compound	space group	case	theory	remark	top optical phonon [cm-1]	observed
Ba4AsSe2F	P2/m	-	HSE06	without LO-TO splitting	159	-
PbBrI	R-3m	ε_biax = +2% in the (0001) plane	LDA	without LO-TO splitting	135	-
Mn2OSe	I-42d	-	r2SCAN	not the ground state; without LO-TO splitting	437	-
MoSi2-type Au2Al	I4/mmm	-0.8% uniaxial strain along [110]	HSE06	without LO-TO splitting	205	-
K2Ag2ThS4	C2/m	-	SevenNet-l3i5 (machine-learned potential)	without LO-TO splitting	266	-
Mg2HgZnS4	P3m1	at 2 GPa	r2SCAN	without LO-TO splitting	400	-
N	C222_1	pressure: 2 GPa	HSE06+D3	without LO-TO splitting	2564	N2 (Pa-3) at ambient pressure: highest zone-centre phonon = 2328 cm⁻¹ (Raman)
ordered Cd0.6Hg0.4Se	R3m	ε_biax = +1% in the (10-10) plane	Stillinger-Weber (force field)	without LO-TO splitting	252	-
CaMgPd2O6	Amm2	-	PBEsol	without LO-TO splitting	676	-
CoSbS	Pmn2_1	lattice parameters set to CoAsS values	r2SCAN	without LO-TO splitting	451	-
Ba2SiO4	Fddd	-	PBEsol	without LO-TO splitting	855	Ba2SiO4 (Pnma): highest zone-centre phonon = 910 cm⁻¹ (powder, Raman)
K2NaOBr	P4/mmm	-	GAM	without LO-TO splitting	383	-
Ag2ZrF6	P-31m	-	PBEsol	without LO-TO splitting	574	-
ZnAl2SeTe3	P1	-1.5% [001] uniaxial strain	r2SCAN	without LO-TO splitting	349	-
Au5Sn2	P4/mmm	-	MACE-MPA-0 (machine-learned potential)	without LO-TO splitting	130	-
MgAlGaSnAs4	I-4	pressure: 1 GPa	MACE-MPA-0 (machine-learned potential)	without LO-TO splitting	326	-